Computed values

At the r²SCAN level, orthorhombic TaMn$_{3}$Cr$_{2}$ (Cmmm, orthorhombic) (remark: doubtful) shows a density of electronic states g(E) within roughly 0.4 eV on either side of the Fermi level of 0.606 states/eV per atom, an electron spin polarization in an energy window around E$_{F}$ of 15.71 %, a largest local spin magnetic moment μ$_{spin}$ of 3.481 μ_B and a formation energy referenced to the Cmmm phases of TaCr$_{5}$ and TaMn$_{5}$ of -136.7 meV atom⁻¹. According to GGA-PBEsol, orthorhombic ordered Ba$_{5}$As$_{1.5}$P$_{1.5}$ (Amm2, orthorhombic) has a density of electronic states g(E) within roughly 0.4 eV on either side of the Fermi level of 0.424 states/eV per atom. According to r2SCAN+D3(BJ), a neutral vacant palladium site in tetragonal Mg$_{3}$Pd$_{4}$Al (I4/mmm, tetragonal) (32-atom supercell, elemental reference states) has a formation energy of 1.91 eV. At the DFT-LDA level, the trigonal ordered AlP$_{0.25}$As$_{0.75}$ (11-20) surface (P3m1, trigonal) (t$_{film}$ = 9.9 Å) shows a CBM depth below vacuum of 3.98 eV. According to GGA-PBEsol, a boron substitutional on germanium (site 1 of 9) in orthorhombic Ge$_{9}$Si$_{5}$ (Imm2, orthorhombic) (1-in-18 replacement) has a substitutional energy of 0.84 eV. At the DFT-LDA level, tetragonal Hf$_{2}$CrSi$_{2}$ (P4/mbm, tetragonal) shows a formation energy from the elements of -0.69 eV atom⁻¹. According to mBEEF, an antimony substitutional on tellurium (site 5 of 5) in trigonal Sn$_{4}$Ge$_{2}$STe$_{5}$ (P3m1, trigonal) (1-in-20 replacement) (remark: doubtful: it includes the strain energy of another functional's geometry) has a substitutional energy of 0.40 eV. At the r²SCAN level, S substituting for O (next to 4 Eu) in Eu2Sn2O7 (Fd-3m) (1 in 28) (remark: doubtful: it includes the strain energy of another functional's geometry) shows a substitutional energy of 5.25 eV. At the PBEsol+DMFT level, a neutral germanium antisite on the nickel site (next to 4 Ge and 8 Ni) in tetragonal FeNi$_{6}$Ge (P4/mmm, tetragonal) (32 atoms per supercell) shows a long-time d-shell moment in the paramagnet (maximum over sites) of 2.601 μ_B and a maximum equal-time d-shell moment of 2.801 μ_B. At the GGA-PBEsol level, fluorite ceric oxide shows a G$_{Hill}$ of 80.56 GPa, an E$_{VRH}$ of 212.1 GPa, a C$_{11}$ of 357.7 GPa, a C$_{12}$ of 110.3 GPa, a C$_{44}$ of 60.07 GPa and a Voigt-Reuss-Hill Poisson ratio ν$_{VRH}$ of 0.317. When it is measured, the shear modulus is 82.7 GPa (cubic fluorite, ceramic, ultrasonic shear sound speed and XRD density), the Young's modulus is 249 GPa (fluorite, polycrystal, 298 K), the C11 is 403 GPa (Brillouin scattering), the C12 is 105 GPa (fluorite, single crystal, 298 K), the C44 is 60 GPa (Brillouin scattering) and the Poisson's ratio is 0.311 (cubic). At the HSE level, a neutral vacant bismuth site (next to 8 Bi and 4 Ca) in tetragonal Ca$_{2}$InBi$_{5}$ (I4/mmm, tetragonal) (32-atom supercell, elemental reference states) (remark: doubtful: it includes the strain energy of another functional's geometry) shows a formation energy of 0.19 eV. According to rVV10, a neutral vacant molybdenum site in trigonal TiMoS$_{2}$Se$_{2}$ (P3m1, trigonal) (24 atoms per supercell) (remark: doubtful: the cell, or its vacuum, may be too small for this result) has a density of electronic states g(E) within roughly 0.4 eV on either side of the Fermi level of 0.524 states/eV per atom. At the r2SCAN+D3(BJ) level, a neutral vacant gallium site (site 1 of 5) in monoclinic Ga$_{5}$AlN$_{6}$ (Pm, monoclinic) (24 atoms per supercell) shows a total spin magnetic moment of the cell of 3 μ_B and a largest local spin magnetic moment μ$_{spin}$ of 0.638 μ_B. According to GGA-PBEsol, the tetragonal Ca$_{4}$BiTe$_{2}$Br (100) surface (I4/mmm, tetragonal) (t$_{film}$ = 9.4 Å) has a CBM depth below vacuum of 2.84 eV. At the HISS level, the trigonal YAgSe$_{2}$ (11-20) surface (P-3m1, trigonal) (t$_{film}$ = 12.1 Å) (remark: doubtful: it includes the strain energy of another functional's geometry) shows an E$_{surf}$ of 0.64 J m⁻². According to HISS, a (100) film of Zn2InAl2 (about 10 Å thick (on the ordered crystal's own axes), with Mg for the outermost In) has a work function Φ of 4.44 eV. According to HSE, CdI2-type stannic selenide has a computed largest eigenvalue gap in the neighborhood of the Fermi level of 1.306 eV and a computed energy of the lowest unoccupied state relative to the highest occupied state of 1.306 eV. In experiments on it, the band gap is 1.0 eV. According to r²SCAN, the (100) surface of Cu3Ge (I4/mmm) (11.0 Å film) has a ⟨d$_{NN}$⟩ of 2.515 Å, a distance between the top and bottom atomic planes of the slab of 9.400 Å and a closest atom–atom distance of 2.454 Å. According to BLYP, a neutral vacant germanium site in tetragonal Hf$_{2}$TaGe$_{2}$ (P4/mbm, tetragonal) (30 atoms per supercell) has a density of electronic states g(E) within roughly 0.4 eV on either side of the Fermi level of 0.578 states/eV per atom. According to GGA-PBEsol, monoclinic HfZrFe$_{2}$Cu (Cc, monoclinic) has a density of electronic states g(E) within roughly 0.4 eV on either side of the Fermi level of 1.089 states/eV per atom and a formation energy referenced to the C2/c phases of Zr$_{2}$Fe$_{2}$Cu and Hf$_{2}$Fe$_{2}$Cu of 0.735 meV atom⁻¹. At the PBEsol+U level, monoclinic CaCu$_{3}$Si$_{2}$Ge$_{2}$O$_{12}$ (C2/m, monoclinic) shows a largest local spin magnetic moment μ$_{spin}$ of 0.690 μ_B. At the r²SCAN level, Ag4SiCO6 (Pm) shows a formation energy from the elements of -1.17 eV atom⁻¹. At the HSE level, the orthorhombic Ti$_{2}$Ru (010) surface (Cmcm, orthorhombic) (t$_{film}$ = 6.6 Å) (remark: doubtful: it includes the strain energy of another functional's geometry) shows an E$_{surf}$ of 2.75 J m⁻². According to PBEsol+SOC, the (100) surface of UNi2As2 (P4/nmm) (4.1 Å film) (remark: doubtful) has a work function Φ of 4.47 eV. At the DFT-LDA level, W substituting for Mo in Nb2Mo2O11 (R-3m) (1 in 4) shows a computed largest eigenvalue gap in the neighborhood of the Fermi level of 2.138 eV and a computed energy of the lowest unoccupied state relative to the highest occupied state of 2.138 eV. According to r²SCAN, the (110) surface of Mg5Ni (P4/mmm) (4.4 Å film) has a density of electronic states g(E) within roughly 0.2 eV on either side of the Fermi level of 0.555 states/eV per atom. At the r2SCAN+rVV10 level, the tetragonal Na$_{2}$TlPS$_{4}$ (100) surface (I-42m, tetragonal) (t$_{film}$ = 14.1 Å) shows a CBM depth below vacuum of 3.18 eV. According to HSE, hexagonal diamond elemental silicon (P6$_{3}$/mmc, hexagonal) has an a of 3.830 Å, a lattice parameter c of 6.331 Å, a calculated density of 2.319 g cm⁻³, a ⟨d$_{NN}$⟩ of 2.351 Å and a closest contact distance among atoms other than hydrogen of 2.351 Å. Measurements on it find a = 3.8, c = 6.28 Å (δ-Si, α-La type, decompressed from β-Si). Measurements on Si (diamond, Fd-3m) find a density of 2.3296 g/cm³ (298 K, X-ray density). According to vdW-DF-cx, rhombohedral Ca$_{4}$Au$_{3}$Bi (R-3m, rhombohedral) has an average volume per atom of 24.7 Å³/atom. At the vdW-DF2 level, Ti4VAl2C3 (R3m) shows a density of electronic states g(E) within roughly 0.4 eV on either side of the Fermi level of 0.433 states/eV per atom. At the r²SCAN level, a neutral vacant magnesium site in monoclinic Mg$_{2}$YCu$_{9}$ (C2/m, monoclinic) (36 atoms per supercell) shows an average outward relaxation of the first-neighbor shell around the defect of -0.009 Å and a maximum host-atom displacement of 0.162 Å. At the r²SCAN level, a phosphorus substitutional on nitrogen in rhombohedral H$_{4}$MnAs$_{3}$NS$_{6}$ (R3, rhombohedral) (1-in-4 replacement) shows a substitutional energy of 2.39 eV.